HSEsol gives monoclinic Na₂ZnGe₂S₆ in Cc, #9 an E_form of -0.82 eV atom⁻¹.
optB86b-vdW predicts that tetragonal HfAu₂ in I4/mmm, #139 has an atomic volume of 18.3 Å³/atom.
PBE0 gives rhombohedral manganese bismuth telluride (Bi₂MnTe₄) in R3̄m, #166 a C33 of 12.4 GPa, a C44 of 6.9 GPa and a C66 of 21.7 GPa.
rev-vdW-DF2 predicts that monoclinic gallium trichloride (GaCl₃) in C2/m, #12 has a lattice parameter a of 11.938 Å, a b of 6.859 Å, a c-axis lattice parameter of 6.974 Å and a unit-cell angle β of 125.47 °.
DFT (r2SCAN) gives trigonal lithium hexafluorozirconate (remark: the highest polar mode's) a TO phonon frequency at Γ of 495 cm-1.
diffusion Monte Carlo predicts that dolomite CaMg(CO3)2 in R-3 (on the r2SCAN structure) has an atomization energy per atom of 5.84 eV atom⁻¹.
revPBE+D3 gives double perovskite barium nickel tungstate a speed of sound for longitudinal waves of 5.38 km/s, a transverse acoustic velocity of 3.00 km/s and a Debye temp. of 420 K.
MS2 gives cubic barium hexaboride (BaB₆) in Pm3̄m, #221 a lattice parameter a of 4.245 Å. As measured, it has a = 4.28 Å (CaB6 type, X-ray diffraction).
revPBE gives perovskite europium titanate in Pm3̄m, #221 an isotropic modulus of rigidity of 95.6 GPa, a Young's modulus (isotropic average) of 240 GPa, a polycrystalline Poisson's ratio ν of 0.258, a C11 of 303 GPa, a C12 of 97.0 GPa and a C13 of 97.0 GPa. In the lab, it shows a Young's modulus of 280 GPa (from the resonant ultrasound elastic moduli of Li et al.), a C11 of 307.2 GPa (cubic perovskite, single crystal, 288 K, resonant ultrasound spectroscopy) and a C12 of 107.1 GPa (at 288 K, by resonant ultrasound spectroscopy, on a single crystal).
PBE+D3 predicts that zinc-blende beryllium sulfide has a lattice parameter a of 4.816 Å. In experiments on it, a = 4.863 Å (zinc blende, 298 K, X-ray diffraction).
rVV10 gives rhombohedral nickel orthotellurate (Ni₃TeO₆) in R3, #146 an atomic volume of 10.8 Å³/atom. Experimentally, it has a volume of 10.34 Å³/atom (diffraction).
vdW-DF2 gives 3C-silicon carbide a lattice parameter a of 4.424 Å. Experimentally, it has a = 4.36 Å (3C, 300 K).
optB86b-vdW predicts that Ti2GeC MAX phase in P63/mmc has a C33 of 301 GPa, a C44 of 124 GPa and a C66 of 107 GPa.
vdW-DF-cx predicts that tetragonal triuranium silicide has a lattice parameter a of 5.942 Å and a c-axis lattice parameter of 8.474 Å. As measured, it has a = 6.029, c = 8.696 Å (tI16).
hybrid DFT (HSE06) gives TlSe-type thallium indium diselenide a lattice parameter a of 8.209 Å and a c-axis lattice parameter of 6.913 Å. As measured, it has a = 8.075 Å.
rev-vdW-DF2 predicts that tetragonal erbium phosphate has a lattice parameter a of 6.851 Å and a c-axis lattice parameter of 6.004 Å. In experiments on ErPO4 (I41/amd), a = 6.851, c = 5.997 Å (xenotime, single crystal, single-crystal X-ray diffraction).
hybrid DFT (HSE06) gives rock-salt calcium telluride in Fm3̄m, #225 (r2SCAN+rVV10 optimized structure) a calculated bandgap energy of 2.29 eV. In the lab, it shows an optical gap of 4.1 eV.
PBE+D3 gives tetragonal pentamolybdenum trisilicide in I4/mcm, #140 an E_form of -0.48 eV atom⁻¹. In experiments on it, the formation enthalpy is -67.8 kcal/mol (298 K).
LAK predicts that B2 ScIr in Pm-3m has an E_form of -1.17 eV atom⁻¹. Measurements on ScIr (Pm-3m) find a formation enthalpy of -180 kJ/mol (give or take 0.031, by direct synthesis calorimetry).
hybrid DFT (HSE06) gives antifluorite magnesium silicide an E_form of -0.19 eV atom⁻¹. Experiment gives it a formation enthalpy of -63.59 kJ/mol (cubic).
r²SCAN+D3 predicts that nickelphosphide (trinickel phosphide) has an atomic volume of 10.5 Å³/atom. In the lab, it shows a volume of 10.98 Å³/atom (diffraction).
r²SCAN0 predicts that cesium bismuth bromide perovskite has a calculated bandgap energy of 4.14 eV. In experiments on it, the optical gap is 2.46 eV (layered vacancy-ordered perovskite, powder, UV-vis reflectance).
B3LYP predicts that neodymium aluminate perovskite in R3̄c, #167 (remark: of the electrons alone, at long wavelengths) has a refr. index of 2.00 and a Δn of 0.0271.
r²SCAN+rVV10 gives LaRu4Sb12 in Im-3 a lattice parameter a of 9.301 Å. In the lab, LaRu4Sb12 (Im-3) shows a = 9.278 Å (filled skutterudite).
BEEF-vdW predicts that tetragonal bismuth copper oxyselenide (BiCuOSe) in P4/nmm, #129 has an incompressibility of 70 GPa. As measured, it has a bulk modulus of 83 GPa (powder, synchrotron XRD in diamond anvil cell).
DFT (PBEsol) predicts that monoclinic CASN (CaAlSiN₃) in Cc, #9 has a b of 5.652 Å, a c-axis lattice parameter of 5.033 Å and a unit-cell angle β of 90.14 °.
PBE+D3 gives tetragonal BaCuTeF in P4/nmm, #129 a lattice parameter a of 4.384 Å and a c-axis lattice parameter of 9.323 Å. When it is measured, a = 4.43, c = 9.371 Å (cell quoted from ICSD entry 245624).
revPBE predicts that NaCl-type thorium monocarbide has an E_form of -0.28 eV atom⁻¹. Experimentally, it has a formation enthalpy of -0.642 eV/atom (298.15 K, combustion calorimetry).
MACE-MPA-0 (a learned potential that was trained on PBE), at its own relaxed structure and not DFT's predicts that L12 YPt₃ in Pm3̄m, #221 has an E_form of -0.99 eV atom⁻¹. As measured, it has a formation enthalpy of -347.6 kJ/mol (direct synthesis calorimetry).
hybrid DFT (HSE06) gives cubic europium monoxide (EuO) in Fm3̄m, #225 an isotropic modulus of rigidity of 61.8 GPa, a Young's modulus (isotropic average) of 152 GPa, a polycrystalline Poisson's ratio ν of 0.227, a C11 of 186 GPa, a C12 of 45.7 GPa and a C13 of 45.7 GPa. In the lab, EuO (Fm-3m) shows a C11 of 192 GPa (single crystal, 78 K, ultrasonic velocities) and a C12 of 42.5 GPa (78 K).
r²SCAN0 predicts that α-tin has a calculated direct band gap of 0.52 eV. Measurements on Sn (Fd-3m) find a band gap of 0 eV (at an unstated temperature).
DFT (r2SCAN) predicts that SrBi2Nb2O9 in Cmc21 (remark: the highest of several in any direction) has a longitudinal-optical (LO) phonon frequency at the Brillouin zone center of 885 cm-1.